First-principles data

CoZnTe2 in P-4m2, (001) plane strained biaxially by -1.5%
functional: GGA-PBEsol
net magnetization: 0.00 μB per atom

CoBi2Te4 in R-3m
functional: LDA
net magnetization: 0.00 μB per atom

AlFeP2S6, two-dimensional structure, +2.4% uniaxial strain along the shortest lattice vector, other dimensions fixed
functional: GGA-PBEsol
net magnetization: 0.30 μB per atom

FeNiB2 in Amm2, [001]–[010] shear strain: +2.25%
functional: r²SCAN
net magnetization: 0.35 μB per atom

Bi2FeGaO6 in R3
functional: GGA-PBEsol
net magnetization: 0.50 μB per atom

NaMnNbO4 in P4322
functional: r²SCAN
net magnetization: 0.00 μB per atom

LiNbO3-type InFeO3 in R3c, (11-20) plane strained biaxially by -1%
functional: r²SCAN
remark: not the ground state
net magnetization: 1.00 μB per atom

VS2, two-dimensional structure, uniaxial ΔL/L0 = +3% along the in-plane direction orthogonal to a shortest lattice vector
functional: GGA-PBEsol
net magnetization: 0.29 μB per atom

MnPSe3 in R-3
functional: rev-vdW-DF2
net magnetization: 0.00 μB per atom

B2 NiMn in Pm-3m, at 8 GPa
functional: GGA-PBEsol
net magnetization: 2.13 μB per atom

LaVTaO6 in P312
functional: GGA-PBEsol
net magnetization: 0.11 μB per atom

Mn2CO in P-6m2
functional: GGA-PBE
net magnetization: 1.51 μB per atom

Ti2NbVO8 in Pmmm, (100) plane strained biaxially by -2%
functional: GGA-PBE
net magnetization: 0.14 μB per atom

K6CoGe2O8 in P-1
functional: PBE+U
net magnetization: 0.18 μB per atom

CrMnSb2O6 in R3
functional: PBE+U
net magnetization: 0.70 μB per atom

CaCu5-type YNi5
functional: GGA-PBEsol
net magnetization: 0.23 μB per atom

MnS in P6_3/mmc, at 20 GPa
functional: LDA
net magnetization: 0.00 μB per atom

Fe4Co5Pt in Cmmm, uniaxial strain ∥ [001]: +1%
functional: LDA
net magnetization: 1.92 μB per atom

VSe2 in P-3m1, cell parameters taken from SnSe2
functional: PBE+D3(BJ)
net magnetization: 0.39 μB per atom

MnCoP in Pnma, -1.5% (100) biaxial strain, out-of-plane dimension fixed
functional: GGA-PBEsol
net magnetization: 0.94 μB per atom
measured: unstrained MnCoP (Pnma): net moment = 1.01 μB/atom (from the magnetisation)

PdCo3 in R-3m
functional: PW91
net magnetization: 1.35 μB per atom

MnZn in Pm-3m
functional: LDA
remark: not the ground state
net magnetization: 0.00 μB per atom

VBrCl in Cm, at 0.5 GPa
functional: LDA
net magnetization: 0.00 μB per atom

Fe in Fm-3m, ferromagnetic order
functional: GGA-PBE
remark: doubtful
net magnetization: 1.09 μB per atom
measured: Fe (Im-3m): saturation moment per atom = 2.2 μB (bulk)